Compound	Space group	System	Theory	Remark	Volume [Å³ per atom]	expt.
AlInSc2N4	C2/m	+0.8% [100] uniaxial strain	DFT-PBE	-	11	-
Al2PAs	P-4m2	-	DFT-PBE	-	22	-
daubréelite (iron chromium sulfide)	-	2.5 GPa	LAK	-	18	FeCr2S4 (Fd-3m) at ambient pressure: volume = 17.85 Å³/atom (diffraction)
3R-tungsten disulfide	R3m	-1% [0001] uniaxial strain	r2SCAN+D3(BJ)	-	18	unstrained WS2 (R3m): volume = 17.74 Å³/atom (diffraction)
HgCdSSe	P3m1	-	DFT-PBE	-	28	-
4H-germanium carbide	-	+1% biaxial strain parallel to (0001)	DFT (LDA)	-	12	-
AlB12C2	R-3m	-	PET-OMAD-S (machine-learned potential)	-	8	-
NiCoRuSi6	P3m1	-	DFT (LDA)	-	13	-
CuCd2GaTe4	Cm	-	WC	-	31	-
SrCaSn2O6	Fm-3m	-	DFT-PBEsol	-	13	-
W3ZrSe8	Pmm2	-0.5% uniaxial strain along [001]	PBE+D3(BJ)	-	21	-
Sn2SSe	R-3m	-	DFT-PBE	-	26	-
BiRuO3	Pm-3m	-	DFT-r2SCAN	-	12	-
Fe3Au	Pm-3m	-	EAM (force field)	-	13	-
Ge3Si3N8	R3	+0.75% uniaxial strain along [0001]	PET-OMAD-S (machine-learned potential)	-	10	-
Ni20Zr3B6	Fm-3m	-	DFT-PBE	-	10	-
InTl2SbS4	P-42m	-	PET-OMAD-S (machine-learned potential)	-	27	-
Mo2SSe3	P-6m2	-1.5% biaxial strain in the (0001) plane	GFN1-xTB (tight binding)	doubtful: it relaxed to a cell whose proportions differ from the given one's by over 8%	19	-
PbSi7C8	P3m1	+1.5% [0001] uniaxial strain	GFN1-xTB (tight binding)	-	12	-
Zr2TaC3	I4/mmm	-	DFT-PBEsol	-	12	-
Ge2Si	I-4m2	+2% biaxial strain in the (110) plane	DFT-PBEsol	-	22	-
Co6MoTa	P-6m2	-2.25% biaxial strain parallel to (0001)	DFT-PBEsol	-	11	-
AlGaInSb3	P3m1	+2.4% [11-20] uniaxial strain	DFT-PBE	-	33	-
sodium disilicate (Na2Si2O5)	P4/mmm	+0.5% biaxial strain parallel to (100)	MACE-MPA-0+D3(BJ) (machine-learned potential)	-	10	unstrained Na2Si2O5 (P21/c): volume = 13.09 Å³/atom (diffraction)